Simulation summary

crystal & symmetry & case & theory & remark & result & experiment \\
\hline
Y2GeI2 & R-3m, rhombohedral & - & r2SCAN+D4 & - & net magnetization 0.0 μ_B/atom & - \\
Cu3TeI & P-3m1, trigonal & - & r2SCAN+rVV10 & - & density 6.71 g/cm^3; formation energy with respect to competing phases 31 meV per atom; energy of cohesion 3.36 eV/atom & - \\
B2 indium(II) telluride & - & - & r2SCAN+rVV10 & - & solar-weighted absorptance of a planar surface 42 %; LSPR quality factor −ε′/ε″ (λ = 532 nm) 0.00; optical reflectance for 532 nm light 29 %; light transmittance τv of a layer of thickness 10 nm under daylight illumination 45 % & - \\
CuTeI & P2_1/c, monoclinic & - & r2SCAN+rVV10 & - & heat of formation -0.1 eV/atom & - \\
KMn2AsS & I4mm, tetragonal & - & r2SCAN & - & hole effective mass in the heaviest direction 40.25 m_0; splitting between the top two valence bands at the VBM 0.86 eV; minimum interband spacing to the next-higher band over near-edge electron states 0.04 eV; smallest energy separation to the next band among states near the valence band maximum 0.58 eV & - \\
RuIrSb2 & P2_1/m, monoclinic & - & r2SCAN+rVV10 & - & heat of formation -0.2 eV/atom & - \\
PtZnSb & F-43m, cubic & - & r2SCAN & - & formation energy with respect to competing phases 55 meV per atom; electronic DOS g(EF) 0.33 per eV per atom & - \\
RbLiSe & P4/nmm & - & r2SCAN+rVV10 & - & pressure derivative of the average refractive index (dn/dP) 10.29 10⁻³ per GPa; maximum stress-optic coefficient 15.8 per TPa; highest AO figure of merit for longitudinal acoustic waves 6.68 10⁻¹⁵ s³/kg; highest value of the Brillouin figure n⁷p²/(ρv) 176 10⁻⁹ m² s/kg & - \\
LiPtTe & F-43m, cubic & - & r2SCAN & - & volume 20 Å^3/atom & - \\
Li3Cu2P2 & P-4m2, tetragonal & - & r2SCAN, from the optical spectrum & - & intraband plasma frequency 4.60 eV & - \\
BaHg4In2Ge2 & P4/mmm, tetragonal & - & PBEsol & - & net magnetization 0.0 μ_B/atom & - \\
LuFeB2 & Pnma & - & r2SCAN & - & net magnetization 0.0 μ_B/atom & - \\
YCuSi & P63/mmc & wavelength: 633, thickness: 10 & r2SCAN & - & lowest principal plasma energy 2.14 eV; optical reflectance for 633 nm light 61 %; LSPR quality factor −ε′/ε″ (λ = 633 nm) 0.63; L* value 74; CIELAB a* 9; CIELAB b* 22 & - \\
MnNiSbAs & P3m1, trigonal & - & r2SCAN & - & volume 17 Å^3/atom & - \\
potassium orthomolybdate (K2MoO4) & C2/m, monoclinic & - & r2SCAN, of the electrons alone, at long wavelengths & - & refraction index 1.612; n_max − n_min 0.010 & - \\
trisodium nitride (Na3N) & R-3m, rhombohedral & - & r2SCAN & - & density 1.16 g/cm^3; formation energy with respect to competing phases 28 meV per atom; energy of cohesion 2.03 eV/atom; electronic DOS g(EF) 0.31 per eV per atom & - \\
CaMgPb & P4/nmm, tetragonal & - & PBE & - & heat of formation -0.4 eV/atom & - \\
Sb(SO4)F & P-1 & - & r2SCAN+rVV10 & - & heat of formation -1.6 eV/atom & - \\
Mo8P5 & Pm & - & r2SCAN & - & volume 14 Å^3/atom & volume 14.29 Å³/atom (diffraction) \\
caesium silver bismuth chloride double perovskite & Fm-3m, cubic & - & r2SCAN & - & electron DOS mass 0.98 m_0; effective electron mass mn* in the direction of lowest mass 0.39 m_0; heaviest principal electron mass 0.39 m_0; energy separation to the next conduction band at the CBM 1.95 eV; density of states effective mass of holes mdh 1.25 m_0; smallest principal effective mass of holes 0.49 m_0 & - \\
MoS2 & P-6m2 & - & r2SCAN+D4 with independent particles and r2SCAN+D4's gap, where absorption reaches 1 per μm & by direct transitions alone, 0.45 eV above the indirect gap & photon energy at α = 1 × 10⁴ cm⁻¹ 1.78 eV & - \\
ScCoGeH & P4/nmm & - & r2SCAN & - & formation energy with respect to competing phases -10 meV per atom & - \\
PmTaO4 & P2/c & - & HSE06 & 4f levels left out & calculated minimum direct band gap 6.00 eV & - \\
SrZn2P2 & P-3m1, trigonal & - & r2SCAN & - & density 4.55 g/cm^3; formation energy with respect to competing phases -98 meV per atom; energy of cohesion 3.14 eV/atom & - \\